Computed values

## BaPb2Zr3O9 (Amm2), +1% uniaxial strain along [100]
HSE06@PBE results
computed band gap: 4.5 eV

## MoCo (P4/mmm, tetragonal)
MACE-MPA-0 (machine-learned potential) results
formation energy per atom: 0.1 eV per atom

## ScBaPI2 (P-6m2, hexagonal), at 6 GPa
r2SCAN+rVV10 results
unit-cell parameter a: 4.200 Å
c-axis length: 11.23 Å
density: 4.518 g/cm3
mean NN distance: 2.942 Å
average distance from the Sc site to its 3 nearest neighbors: 2.425 Å

## Hf2TiO6 (P-3m1, trigonal), lattice parameters set to Hf2ZrO6 values
PBEsol results
CBM effective mass: 2.12 m_0

## alpha-AlF3 (R-3c), +3% biaxial strain in the (0001) plane
HSE06@PBE results
computed band gap: 9.9 eV
experiment: unstrained AlF3 (R-3c): band gap 11.0 eV (approximate value)

## L10 titanium monoaluminide
PBEsol results
atomic volume: 16 Å³/atom

## W2Mo (P-3m1, trigonal), under biaxial strain of -1.5% in the (0001) plane
PET-MAD-S 1.6 (machine-learned potential) results
remark: without LO-TO splitting
ω_max(Γ): 211 cm⁻¹

## B4 magnesium selenide
HSE06 results
computed band gap: 3.7 eV
experiment: MgSe (zinc blende, F-43m): band gap 4.05 eV (300 K)

## EuIn2IrSn2 (Cmcm)
PBE+U results
formation energy per atom: -0.4 eV per atom

## Ga5PAs4 (R3m, rhombohedral)
TPSS results
CBM effective mass: 0.05 m_0

## Sc2GaN3 (I4/mmm)
GW (G0W0 from PBEsol) results
computed band gap: 1.5 eV

## orthorhombic SiSe2 (Ibam), -0.75% biaxial strain in the (001) plane
r2SCAN+rVV10 results
atomic volume: 28 Å³/atom
experiment: unstrained SiSe2 (Ibam): volume 28.28 Å³/atom (diffraction)